First-principles data

| Formula | Space group | observed | Method | Remark | Result |
|---|---|---|---|---|---|
| Li₂SiO₃ | Cmc2₁ | volume = 9.83 Å³/atom (298 K, diffraction) | BEEF-vdW | - | atomic volume 10.1 Å3/atom |
| theta-CuAl2 | I4/mcm | shear modulus = 41.4 GPa (4.2 K, ultrasonic pulse-echo), Young's modulus = 105 GPa (body-centred tetragonal), Poisson's ratio = 0.34 (4.2 K, ultrasonic pulse-echo) | vdW-DF2 | - | modulus of elasticity in shear (isotropic) 25.7 GPa; aggregate Young's modulus 69.1 GPa; aggregate Poisson's ratio 0.347; single-crystal elastic constant C11 135 GPa; single-crystal elastic constant C12 49.0 GPa; single-crystal elastic constant C13 41.0 GPa |
| barium bismuth iron sulfide Ba₂BiFeS₅ | Pnma | ordered moment = 3.78 μB (for Fe, at a low temperature, by neutron diffraction, on a powder) | r²SCAN | - | site-resolved spin magnetic moment of Fe 3.49 μB |
| lithium zirconium fluoride Li₂ZrF₆ | P3̄1m | - | HSE06+D3 | the highest of several in any direction | ωLO(q → 0) 645 1/cm |
| zinc telluride ZnTe | F4̄3m | zone-centre TO phonon = 177 cm⁻¹ (sphalerite) | HSE06+D3 | - | TO phonon frequency at Γ 190 1/cm |
| K₂EuGeSe₅ | P2₁/c | volume = 29.22 Å³/atom (167 K, diffraction) | LAK | - | atomic volume 30.2 Å3/atom |
| europium indium phosphide Eu₃In₂P₄ | Pnnm | - | r2SCANh | - | site-resolved spin magnetic moment of Eu 6.88 μB |
| TmAu2 | I4/mmm | - | r2SCANh | - | ΔHf -0.97 eV atom⁻¹ |
| CsCl-type TlBr | Pm3̄m | band gap = 2.66 eV (indirect) | HSE06+D3 | - | calculated E_gap 2.42 eV |
| Cs₂AgBiCl₆ double perovskite | Fm3̄m | - | LAK | - | bulk modulus K 29 GPa |
| CaMgSi | Pnma | - | vdW-DF2 | - | longitudinal sound velocity 6.65 km s⁻¹; transverse sound velocity vt 4.13 km s⁻¹; TD 472 K |
| nickel boride Ni₂B | I4/mcm | formation enthalpy = -0.22 eV/atom (tetragonal, 298 K) | LDA | - | ΔHf -0.36 eV atom⁻¹ |
| TbIG (Tb₃Fe₅O₁₂) | - | - | HSEsol | - | single-crystal elastic constant C33 292 GPa; single-crystal elastic constant C44 80.4 GPa; single-crystal elastic constant C66 80.4 GPa |
| rock-salt LiCl | - | band gap = 9.4 eV (NaCl structure) | rVV10 | - | calculated direct band gap 6.22 eV |
| Co-Ga compound CoGa₃ | P4₂/mnm | formation enthalpy = -118 kJ/mol, or -0.305 eV per atom (give or take 0.023, by high-temperature direct synthesis calorimetry) | MACE-MPA-0 (a learned potential that was trained on PBE), at its own relaxed structure and not DFT's | - | ΔHf -0.28 eV atom⁻¹ |
| barium zinc fluoride BaZnF₄ | Cmc2₁ | - | BEEF-vdW | - | single-crystal elastic constant C33 71.0 GPa; single-crystal elastic constant C44 13.8 GPa; single-crystal elastic constant C66 25.0 GPa |
| Nb-Co compound NbCo₃ | P6₃mc | - | optB88-vdW | - | atomic volume 12.3 Å3/atom |
| ferruccite (NaBF₄) | Cmcm | - | HSE | - | calculated E_gap 10.26 eV |
| CdI2-type VCl2 | P-3m1 | - | HSE06+D3 | - | site-resolved spin magnetic moment of V 2.46 μB |
| orthorhombic Al₂W₃O₁₂ | - | - | HSE06+D3 | D3 may have made this false | ΔHf -2.37 eV atom⁻¹ |
| Nd2Zr2O7 | Fd-3m | - | LDA | without LO-TO splitting | ω_max(Γ) 758 1/cm |
| orthorhombic SrPbO₃ | Pnma | band gap = 1.76 eV (optical) | r2SCANh | - | calculated direct band gap 1.47 eV |
| strontium bismuth niobium oxide SrBi₂Nb₂O₉ | Cmc2₁ | a = 25, b = 5.506, c = 5.506 Å (diffraction, on the paper's own axes) | optB86b-vdW | - | lattice parameter along the a axis 24.880 angstrom; lattice parameter b 5.566 angstrom; lattice parameter c 5.568 angstrom |
| sodium cobalt oxide Na₇Co₂O₆ | C2/c | - | rVV10 | - | site-resolved spin magnetic moment of Co 2.35 μB; site-resolved spin magnetic moment of O 0.26 μB |